Simulation summary

1. Ir2Cu (space group I4/mmm, no. 139): r2SCAN+rVV10 (remark: doubtful: it includes the strain energy of another functional's geometry) formation energy from the elements 0.14 eV per atom
2. cadmium chloride (space group R-3m, no. 166), -2% uniaxial deformation along [11-20]: PET-OMat-S+D3(BJ) (machine-learned potential) E_strain 1.405 meV atom⁻¹, σ (uniaxial, tension positive) -0.945 GPa
3. Pb3CdTe4 (space group R-3m, no. 166): PET-OMat-S (machine-learned potential) C44 13.92 GPa, Voigt-Reuss-Hill Poisson ratio ν_VRH 0.373, longitudinal wave velocity of the polycrystalline aggregate 2.623 km s⁻¹, polycrystalline transverse sound velocity 1.181 km s⁻¹, elastic Debye temperature θ_D 122.7 K
4. PdFe (space group P-3m1, no. 164): TPSS magnetic moment per atom 1.58 μB/atom [experiment: Fe0.5Pd0.5 (alloy, Fm-3m): saturation moment per atom = 1.586 μB]
5. PtPb2 (space group P31m, no. 157): DFT (PBEsol) volume 25.0 Å³/atom
6. Sr2Mn2O5 (space group Pbam), spins alternating (100) planes: PBEsol+U magnetic moment per atom 0.00 μB/atom
7. Ca2TlTaO6 (space group P4/mmm): HSEsol calculated lowest direct bandgap 4.073 eV
8. CdPTe3 (space group R-3): rev-vdW-DF2 theoretical density 5.793 g/cm^3, mean nearest-neighbour distance 2.547 Å, unit-cell edge length a 7.091 Å, lattice parameter c 20.79 Å, average distance from the Cd site to its 6 nearest neighbors 3.050 Å
9. cesium fluoride (space group F-43m, no. 216): PET-OMat-S+D3(BJ) (machine-learned potential) volume 35.8 Å³/atom [experiment: CsF (Fm-3m): volume = 27.11 Å³/atom (diffraction)]
10. AlW7 (space group Cmmm, no. 65): GFN1-xTB (tight binding) G_VRH 78.31 GPa, Hill Young's modulus E_H 210.3 GPa, Voigt-Reuss-Hill Poisson ratio ν_VRH 0.343, longitudinal wave velocity of the polycrystalline aggregate 4.495 km s⁻¹, polycrystalline transverse sound velocity 2.198 km s⁻¹, elastic Debye temperature θ_D 286.9 K
11. Al2TeSe (space group R3m, no. 160): DFT (LDA) calculated lowest direct bandgap 1.179 eV
12. Si2C3 (space group Imma, no. 74), external pressure of 6 GPa: DFT (PBEsol) unit-cell edge length a 2.562 Å, b 2.909 Å, lattice parameter c 24.26 Å, theoretical density 3.388 g/cm^3, mean nearest-neighbour distance 1.674 Å, minimum first-shell distance around C 1.524 Å
13. Ti3NbC4 (space group P-43m, no. 215), +2% uniaxial deformation along [110]: DFT (LDA) volume 12.8 Å³/atom
14. SiC7 (space group P-43m): DFT (PBE) volume 6.9 Å³/atom
15. hcp ruthenium (space group P63/mmc, no. 194), external pressure of 5 GPa: DFT (LDA) mean density of states in a window of roughly ±0.2 eV centred on E_F 0.764 states/eV per atom, Fermi velocity averaged over the Fermi surface 6.812 10⁵ m/s
16. LiTaN2 (space group R-3m, no. 166): LDA+U hole effective mass m_h* harmonically averaged over directions 0.344 m₀
17. InScO3 (space group C2/m, no. 12): DFT (PBE) minimum first-shell distance around Sc 2.006 Å, distance from Sc to its farthest first-shell neighbor 2.289 Å
18. ScAlN2 (space group C2/m, no. 12): CHGNet 0.3.0 (machine-learned potential) volume 10.0 Å³/atom
19. Sn4S5Se3 (space group P3m1, no. 156), biaxial ε_∥ = +2.4%, (0001) plane: PBE+D3(BJ) lattice strain Δd/d_0 of the (0001) planes -2.149 %
20. HfZr3Se8 (space group P-4m2, no. 115): DFT (LDA) volume 22.6 Å³/atom
21. Mg2GeO4 (space group P-3m1), +0.5% biaxial strain in the (0001) plane: DFT (PBE) lattice strain Δd/d_0 of the (0001) planes -0.177 %
22. Al3PN2 (space group Cmc21, no. 36), -4.5% uniaxial deformation along [001]: DFT (PBE) volume 12.9 Å³/atom
23. zinc-blende hafnium carbide: DFT (PBEsol) unit-cell edge length a 5.015 Å, theoretical density 10.03 g/cm^3, mean nearest-neighbour distance 2.172 Å, minimum first-shell distance around C 2.172 Å, distance from C to its farthest first-shell neighbor 2.172 Å [experiment: HfC (Fm-3m): density = 12.7 g/cm³ (ceramic, 298 K)]
24. RuFeSi2 (space group P4/mmm), at 6 GPa: DFT (PBE) mean density of states in a window of roughly ±0.2 eV centred on E_F 0.270 states/eV per atom, Fermi velocity averaged over the Fermi surface 3.068 10⁵ m/s